Simulation summary

1. ordered Sn0.5Ge0.5Se2 (No. 82): PBE static dielectric constant 10.7
2. chalcopyrite magnesium silicon arsenide: PBEsol (remark: doubtful) static dielectric constant 12.5
3. K2As2SnS6 (P-3), on the lattice of Tl2As2SnS6: PBE static dielectric constant 12.4
4. PbCl2-type strontium fluoride, +2.4% shear strain between [001] and [010]: PBE static dielectric constant 11.3; vs lab value: unstrained SrF2 (Fm-3m): static permittivity 6.5 (300 K, 500 Hz to 100 GHz)
5. ordered In0.5Sc0.5N (No. 160), on the lattice of InAlN2: PBEsol static dielectric constant 11.0
6. CsKClI (R3m), +2.25% shear strain between [1-100] and [0001]: PBE static dielectric constant 6.4
7. anatase-type zirconia: PBEsol static dielectric constant 15.6; vs lab value: ZrO2 (phase not stated): static permittivity 25 (approximate value)
8. Sn3S2Se4 (R3), at 1.5 GPa: PBE+D3(BJ) (remark: doubtful) static dielectric constant 21.2
9. HfO2 (hafnium oxide) (No. 137): PBE static dielectric constant 136.6; vs lab value: HfO2 (phase not stated): static permittivity 21 (approximate value)
10. w-boron nitride (No. 186), +1% biaxial strain in the (11-20) plane: PBEsol static dielectric constant 6.9; vs lab value: unstrained BN (phase not stated): static permittivity 4.15 (283 K, at 1 MHz)
11. antifluorite lithium oxide: PBEsol static dielectric constant 7.3; vs lab value: static permittivity 8.06 (by infrared reflectivity, on a single crystal)
12. Cs2NaF3 (No. 164): PBEsol static dielectric constant 11.4